{"formula": "V12Al3C8", "sg": "#193", "xc": "DFT-r2SCAN", "mean atomic volume [Å³ per atom]": 10.8}
{"formula": "Fe6AlGe", "sg": "#123", "xc": "DFT-r2SCAN", "self-consistent anisotropy field B_a at the r2SCAN level [T]": 3.0, "self-consistent r2SCAN magnetic hardness parameter": 0.91, "theoretical maximum BH product from self-consistent r2SCAN calculations [kJ/m³]": 652, "magnetic polarization (J = μ_0M) from r2SCAN [T]": 1.81}
{"formula": "Fe5Ga2Si", "sg": "#59", "xc": "DFT-r2SCAN", "compression modulus [GPa]": 139}
{"formula": "KAlH4", "sg": "P4/mmm", "xc": "DFT-r2SCAN", "magnetic moment per atom [Bohr magnetons per atom]": 0.00}
{"formula": "trisodium oxybromide antiperovskite", "xc": "DFT-r2SCAN", "formation enthalpy [eV/atom]": -1.56}
{"formula": "MnP2O7", "sg": "#176", "xc": "r2SCAN+U", "remark": "the magnetic order is undecided", "maximum local moment m_max [μ_B]": 2.58, "saturation magnetisation μ_0M_s [T]": 0.29, "energy change from FM to the most stable non-FM ordering [meV per magnetic atom]": 0.0}
{"formula": "Na2ZnO2", "sg": "P21/c", "xc": "DFT-r2SCAN", "density [g cm⁻³]": 3.68, "decomposition energy ΔE_d (compound minus competing phases) [meV atom⁻¹]": -4, "cohesive energy per atom [eV/atom]": 3.40}
{"formula": "Sm2Ru5Ga9", "sg": "#139", "experiment": "volume = 16.05 Å³/atom (293 K, diffraction)", "xc": "DFT-r2SCAN", "mean atomic volume [Å³ per atom]": 16.0}